* lead tin telluride (PbSn₄Te₅) (space group I4/mmm, no. 139): PBEsol ΔEf -0.30 eV per atom
* In2BSb2As (space group Imm2): r2SCAN ΔEf 0.10 eV per atom
* TaNi3 (space group Pmmn): LDA (remark: doubtful: it includes the strain energy of another functional's geometry) ΔEf -0.40 eV per atom
* lanthanum boride (LaB₆) (space group Pm3̄m, no. 221): WC ΔEf -0.56 eV per atom [expt.: formation enthalpy -400 kJ/mol (cubic hexaboride)]
* Ni₃AgCu₂In₂ intermetallic (space group Pmm2, no. 25): PET-OMat-S (machine-learned potential) ΔEf 0.00 eV per atom
* zirconium titanium selenide (ZrTiSe₄) (space group P4̄m2, no. 115): PBEsol (remark: doubtful: it includes the strain energy of another functional's geometry) ΔEf -0.92 eV per atom
* Pt₃SnSSe₇ (space group Pm, no. 6): PBE+D3(BJ) ΔEf -0.38 eV per atom
* scandium indium gallium nitride (Sc₄InGaN₆) (space group Cm, no. 8): PET-OMAD-S (machine-learned potential) ΔEf -1.36 eV per atom
* PdNiAu₂Sn₄ intermetallic (space group P3̄m1, no. 164): PBE ΔEf -0.29 eV per atom
* indium gallium aluminum oxide (InGaAl₂O₆) (space group R3, no. 146): SevenNet-l3i5+D3(BJ) (machine-learned potential) ΔEf -2.39 eV per atom
* barium hafnium titanium oxide (Ba₃HfTi₂O₉) (space group Amm2, no. 38): WC (remark: doubtful: it includes the strain energy of another functional's geometry) ΔEf -3.30 eV per atom
* 1T-PtSe2 (space group P-3m1): optB88-vdW (remark: doubtful: it relaxed to a cell whose proportions differ from the given one's by over 8%) ΔEf -0.36 eV per atom
* lithium vanadium gallium oxide (LiV₈GaO₁₆) (space group P1̄, no. 2): PBE+U ΔEf -2.37 eV per atom
* YBi₂Pb intermetallic (space group P4/mmm, no. 123): PBEsol ΔEf -0.40 eV per atom
* Fe₂RuCd intermetallic (space group Fm3̄m, no. 225): PBEsol ΔEf 0.42 eV per atom
* Cu3Au-type Ni₃Sn: LAK (remark: doubtful: it includes the strain energy of another functional's geometry) ΔEf -0.01 eV per atom [expt.: Ni3Sn (P63/mmc): formation enthalpy -93.8 kJ/mol]
* PtO2 (space group Fm-3m): PBE ΔEf -0.04 eV per atom [expt.: PtO2 (phase not stated): formation enthalpy -133.3 kJ/mol]
* Pt₄GeSi (space group P6̄m2, no. 187): PET-OMat-S (machine-learned potential) ΔEf -0.35 eV per atom
* lead strontium hafnium oxide (PbSrHf₂O₆) (space group P6̄m2, no. 187): LAK ΔEf -2.86 eV per atom
* lithium iron nickel oxide (LiFe₂Ni₃O₈) (space group R3m, no. 160): PBE+U ΔEf -1.38 eV per atom
* GeBiSb₃Te₇ (space group P3m1, no. 156): SCAN (remark: doubtful: it includes the strain energy of another functional's geometry) ΔEf -0.11 eV per atom
* Cd7S5Se2 (space group I-4m2): PBEsol ΔEf -0.60 eV per atom
* Bi₃SbS₃Te₃ (space group R3m, no. 160): PBE+D3(BJ) ΔEf -0.28 eV per atom
* TiNbRu2 (space group P4/mmm): AM05 ΔEf -0.44 eV per atom
* bismuth vanadium nitride (Bi₃V₃N₈) (space group Pm, no. 6): r²SCAN+D3(BJ) (remark: doubtful: it includes the strain energy of another functional's geometry) ΔEf -0.10 eV per atom
* zirconium tungsten titanium silicide (ZrW₂TiSi₄) (space group Pmm2, no. 25): r2SCAN (remark: doubtful: it includes the strain energy of another functional's geometry) ΔEf -0.19 eV per atom
* orthorhombic tridymite (SiO₂) (space group C222₁, no. 20): vdW-DF-C09 (remark: doubtful: it includes the strain energy of another functional's geometry) ΔEf -2.70 eV per atom [expt.: SiO2 (quartz, P3121): formation enthalpy -217.5 kcal/mol (298 K)]
* Bi₄GeTe₇ (space group P3̄m1, no. 164): rev-vdW-DF2 ΔEf -0.20 eV per atom [expt.: formation enthalpy -231.7 kJ/mol (298 K, EMF)]
* ZrPtS4 (space group P2/m): MACE-MPA-0+D3(BJ) (machine-learned potential) ΔEf -0.92 eV per atom
* ReMoS₃Se (space group P3m1, no. 156): PBE (remark: doubtful: it includes the strain energy of another functional's geometry) ΔEf -0.51 eV per atom
* InBTeF₄ (space group F4̄3m, no. 216): PBE ΔEf -1.98 eV per atom
* GaAlBSb3 (space group C2221): PBE ΔEf 0.09 eV per atom